First-principles data

Formula	Space group	System	lab value	Theory	Remark	top zone-centre optical mode [cm-1]
2H-MoTe2	P6_3/mmc, No. 194	under 1 GPa pressure	MoTe2 (P63/mmc) at ambient pressure: highest zone-centre phonon 290 cm⁻¹ (micro-Raman)	rev-vdW-DF2	without LO-TO splitting	285
Al3BP3Sb	P3m1, No. 156	under 4 GPa pressure	-	DFT (r2SCAN)	doubtful: the k-mesh, or the interpolation on it, may be too coarse; without LO-TO splitting	562